DFT results

Task: estimate the DFT-r2SCAN result for ScTiSi2 (P21/m).
Answer: V/N 16.3 A^3/atom

Task: estimate the DFT-r2SCAN result for La2ScMoO6 (lanthanum scandium molybdenum oxide) (R-3, rhombohedral).
Answer: maximum local magnetic moment 1.56 μ_B, spontaneous magnetization 0.00 T and E(lowest non-FM order) − E(FM) -14.6 meV per magnetic atom

Task: estimate the DFT-PBE result for K2PdTe (potassium palladium telluride) (P63/mmc, hexagonal).
Answer: V/N 31.1 A^3/atom

Q: What does DFT-r2SCAN give for cubic perovskite RbPaO3?
A: The density is 7.19 g/cm³ and the E_coh per atom is 6.49 eV atom⁻¹.

Task: estimate the r2SCAN+rVV10 result for Cs2BeMn2Te4 (cesium beryllium manganese telluride) (Ibam, orthorhombic).
Answer: ΔH_f -0.89 eV atom⁻¹

Task: estimate the r2SCAN+D4 result for ordered Hf0.75Zr0.25Cl (Pm, monoclinic).
Answer: magnetization M 0.00 Bohr magnetons per atom

Q: What does DFT-r2SCAN give for Ca2Au3Ga3Ge2 (P-4m2)?
A: The density is 8.39 g/cm³, the E_coh per atom is 3.56 eV atom⁻¹ and the electronic density of states at the Fermi level N(E_F) is 0.26 per eV per atom.

Task: estimate the r2SCAN+rVV10 result for Ag2BaZrS4 (I-42m).
Answer: density 4.80 g/cm³, energy relative to competing phases 89 meV/atom and E_coh per atom 4.66 eV atom⁻¹

Task: estimate the r2SCAN+rVV10 result for K2SrI4 (potassium strontium iodide) (I-42d, tetragonal).
Answer: density 4.07 g/cm³, energy relative to competing phases 15 meV/atom and E_coh per atom 3.17 eV atom⁻¹

Q: What does DFT-r2SCAN give for EuMnBi2 (I4/mmm)?
A: The magnetization M is 0.00 Bohr magnetons per atom.

Task: estimate the DFT-HSE06 result for Rb2ThO2Cl2 (I4/mmm, tetragonal).
Answer: theoretical band gap 5.03 eV

Q: What does r2SCAN+rVV10 give for CdMnSe2 (cadmium manganese selenide) (I-42d, tetragonal)?
A: The maximum altermagnetic spin splitting is 0.10 eV and the energy by which the lowest altermagnetic ordering is favored over its best non-AM competitor is 15.0 meV per magnetic atom.

Task: estimate the DFT-r2SCAN result for GdMg4Au4 intermetallic (I4/mmm, tetragonal).
Answer: density 10.02 g/cm³, E_coh per atom 3.33 eV atom⁻¹ and electronic density of states at the Fermi level N(E_F) 0.37 per eV per atom

Task: estimate the r2SCAN+D4 result for (C2N4Cl2)(Cl2) (P-1, triclinic).
Answer: magnetization M 0.00 Bohr magnetons per atom

Task: estimate the r2SCAN+U result for Cu3CoO4 (copper cobalt oxide) (Pmma, orthorhombic).
Answer: ΔH_f -0.89 eV atom⁻¹

Task: estimate the r2SCAN+U fit to orders, mean field result for CoFeF6 (cobalt iron fluoride) (P21/c, monoclinic) (transition: Néel).
Answer: mean-field T_N from exchange constants fitted to magnetic orderings 583 K

Q: What does r2SCAN+D4 give for CuCd(OH)4 (P21, monoclinic)?
A: The magnetization M is 0.00 Bohr magnetons per atom.

Task: estimate the DFT-r2SCAN result for LiAsSe2 (R-3, rhombohedral).
Answer: high-frequency dielectric constant ε_∞ (r2SCAN) 6.99

Task: estimate the DFT-r2SCAN result for Li4NiFe3O8 (lithium nickel iron oxide) (Cm, monoclinic).
Answer: density 3.69 g/cm³, energy relative to competing phases 40 meV/atom and E_coh per atom 4.78 eV atom⁻¹

Task: estimate the DFT-r2SCAN result for La2MgHfO6 (lanthanum magnesium hafnium oxide) (P21/c, monoclinic).
Answer: ΔH_f -3.63 eV atom⁻¹

Task: estimate the r2SCAN+U result for CoRu2O4 (cobalt ruthenium oxide) (Fd-3m, cubic).
Answer: V/N 11.0 A^3/atom

Q: What does r2SCAN+rVV10 give for NbVO3(OH) (P21, monoclinic)?
A: The density is 5.04 g/cm³ and the E_coh per atom is 6.05 eV atom⁻¹.

Measurements on AgAlS2 (P3m1) find a volume of 18.14 Å³/atom (diffraction).
Task: estimate the r2SCAN+rVV10 result for silver aluminium sulfide (P3m1, trigonal).
Answer: V/N 18.1 A^3/atom

Q: What does PBEsol+DMFT at 600 K give for Na2CrO3 (sodium chromium oxide) (C2/m, monoclinic) (double counting: following, kelvin: 600)?
A: The relative spectral weight of the magnetic ions at the poorer edge of that gap is 0.0 %.

Task: estimate the r2SCAN+rVV10 result for potassium hexachlorotantalate(V) (C2/c, monoclinic).
Answer: density 3.46 g/cm³, energy relative to competing phases -29 meV/atom and E_coh per atom 4.01 eV atom⁻¹

Experimentally, MnSb2O6 (P321) has an ordered moment of 4.6 μB (for Mn, at 2.6 K, by neutron diffraction, on a powder) and a saturation moment per atom of 0.5444 μB (trigonal chiral layered, powder, in a saturating field, 2.4 K, pulsed-field magnetisation).
Q: What does r2SCAN+U give for manganese antimonate (P321, trigonal)?
A: The maximum local magnetic moment is 4.23 μ_B, the spontaneous magnetization is 0.00 T and the E(lowest non-FM order) − E(FM) is -5 meV per magnetic atom.

Q: What does DFT-r2SCAN give for CsMnN (cesium manganese nitride) (P4/nmm, tetragonal)?
A: The maximum local magnetic moment is 3.27 μ_B, the spontaneous magnetization is 0.00 T, the absolute DOS spin polarization at E_F is 0.0 % and the E(lowest non-FM order) − E(FM) is -345 meV per magnetic atom.

Task: estimate the HSE06+D3 result for (C4H8O2)(Cl2) (C2/m, monoclinic).
Answer: theoretical band gap 3.79 eV

Q: What does DFT-PBE give for BaMgTe2 (I4/mcm)?
A: The magnetization M is 0.00 Bohr magnetons per atom.

Task: estimate the DFT-r2SCAN result for Hf2CoGa8 (P4/mmm).
Answer: incompressibility 115 GPa

Q: What does r2SCAN+rVV10 give for Cr3TeBr7 (P3m1, trigonal)?
A: The ΔH_f is -0.97 eV atom⁻¹.

Task: estimate the r2SCAN+rVV10 result for Ta2Te (tantalum telluride) (P4/nmm, tetragonal).
Answer: density 12.58 g/cm³, E_coh per atom 6.65 eV atom⁻¹ and electronic density of states at the Fermi level N(E_F) 0.815 per eV per atom